Within PBEsol, CoSnO2 (space group P63/mmc) is found to have a volume of 12 Å³ per atom.
tetragonal TiZr5N6 (space group P4/mmm, #123) was studied in r2SCAN, where its volume equals 12 Å³ per atom.
CuAsS (space group P-3m1) was studied in optPBE-vdW, where its volume equals 20 Å³ per atom. When CuAsS (Pnma) is measured, the volume is 19.35 Å³/atom (298 K, diffraction).
Within SevenNet-l3i5+D3(BJ) (machine-learned potential), orthorhombic ordered Si0.5Ge0.5SSe (space group Imma, #74) (remark: doubtful: it relaxed to a cell whose proportions differ from the given one's by over 8%) is found to have a volume of 25 Å³ per atom.